DFT results

Crystal  Space group  Case  experiment  Functional  Remark  Result
V-Fe-Au compound V6FeAu  Pm-3  [110], [001] shear strain component = +3.6%  -  RPBE  -  density of electronic states g(E) within roughly 0.2 eV on either side of the Fermi level 0.996 states/eV per atom
RuCo2Si6 (ruthenium cobalt silicide)  Immm  at 5 GPa  -  GGA-PBEsol  -  unit-cell parameter a 3.746 Å; unit-cell parameter b 5.558 Å; c-axis lattice parameter 11.17 Å; volumetric mass density 5.534 g/cm³; mean NN distance 2.301 Å; d_min(Ru–first shell) 2.408 Å
cuprous bromide  -  isolated sheet  -  HSE  -  theoretical minimum direct band gap 3.262 eV
1T-hafnium(IV) selenide  -  uniaxial [11-20] strain of -1%  unstrained HfSe2 (CdI2 type, P-3m1): band gap 1.13 eV (indirect, optical absorption)  PBEsol0  -  theoretical band gap 1.55 eV
HfTiN2 (hafnium titanium nitride)  P-6m2  -  -  MACE-MPA-0 (machine-learned potential)  -  GH 159.8 GPa; E_Hill 398.3 GPa; elastic constant C11 503.2 GPa; elastic constant C12 156.6 GPa; elastic constant C13 118.5 GPa; elastic constant C33 559.2 GPa
berndtite (tin(IV) sulfide)  P-3m1  biaxially strained by -2.4% in the (0001) plane, cell otherwise fixed  unstrained SnS2 (CdI2 type, P-3m1): smallest direct gap 2.88 eV (single crystal, forbidden direct transitions, optical absorption)  HSE  -  theoretical minimum direct band gap 2.715 eV
GePb4C5  R3m  -  -  r2SCAN+rVV10  doubtful: it includes the strain energy of another functional's geometry  heat of formation 1.29 eV atom⁻¹
chalcopyrite BeSnAs2  I-42d  uniaxial [110] strain of +1%  -  PBE0@PBE  -  theoretical minimum direct band gap 1.930 eV
LiF2H  R-3m  +1% biaxial strain in the (0001) plane  -  PBE+D3(BJ)  -  atomic volume 8.7 Å^3/atom
InBSb2  R3m  -  -  GGA-PBE  -  heat of formation 0.45 eV atom⁻¹
BiSb3Te6  Cm  -2% biaxial strain in the (001) plane  -  PBE+D3(BJ)  -  unit-cell parameter a 14.92 Å; unit-cell parameter b 4.169 Å; c-axis lattice parameter 9.966 Å; volumetric mass density 7.199 g/cm³; mean NN distance 2.910 Å; d_min(Sb–first shell) 2.871 Å
Hf2Zr2C3N  R3m  uniaxial [0001] strain of +1%  -  LDA  -  theoretical band gap 0.00 eV
Ac-Zn-Sn compound Ac2ZnSn  Fm-3m  biaxially strained by +1% in the (001) plane, cell otherwise fixed  -  r²SCAN  doubtful: differences from other cells or methods may come from unequal k-meshes, smearings or other settings  softest optical mode frequency at q = 0 (negative if unstable) 77.21 cm-1
zinc silicon nitride  R3m  -  -  GGA-PBE  -  softest optical mode frequency at q = 0 (negative if unstable) 162.4 cm-1
CaZnO2 (calcium zinc oxide)  R3m  R3m-type order, 38% pairs of dissimilar atoms  -  r2SCAN+D3(BJ)-ATM  -  atomic volume 11.5 Å^3/atom
Au-In compound AuIn2  Fm-3m  -  volume 22.91 Å³/atom (diffraction)  r²SCAN  -  atomic volume 23.6 Å^3/atom
Fe-Co-Ni compound FeCoNi2  C2/m  -  -  LDA  -  net spin moment 1.25 μ_B/atom
Zn4Sn2SiGeO12  R3  -  -  r2SCAN+rVV10  -  heat of formation -1.92 eV atom⁻¹
Ta-Ga-Al compound Ta2GaAl  Cmmm  -  -  MACE-MPA-0 (machine-learned potential)  -  atomic volume 16.6 Å^3/atom
Zn6SSe5  Cm  -  -  PET-OMAD-S+D3(BJ) (machine-learned potential)  -  atomic volume 21.1 Å^3/atom
CsReN2F2  C2/c  uniaxial [100] strain of +2%  -  PET-OMat-S+D3(BJ) (machine-learned potential)  -  total energy per atom referenced to zero strain 0.746 meV/atom; uniaxial stress σ (positive in tension) 0.692 GPa
Ta2TiVB4 (tantalum titanium vanadium boride)  P2/m  -  -  PET-OMat-S (machine-learned potential)  -  softest optical mode frequency at q = 0 (negative if unstable) 143.5 cm-1
CsNiCl3-type caesium cadmium bromide  -  -  CsCdBr3 (P63mc): volume 34.87 Å³/atom (293 K, diffraction)  PBE+D3(BJ)  -  atomic volume 34.1 Å^3/atom
hexagonal Fe3Sn  -  (0001)-plane biaxial strain: +0.5%  unstrained Fe3Sn (DO19, P63/mmc): a = 5.46, c = 4.36 Å  GGA-PBE  -  unit-cell parameter a 5.491 Å; c-axis lattice parameter 4.295 Å; volumetric mass density 8.476 g/cm³; mean NN distance 2.542 Å; d_min(Sn–first shell) 2.750 Å; maximum distance from Sn to its first-shell neighbors 2.766 Å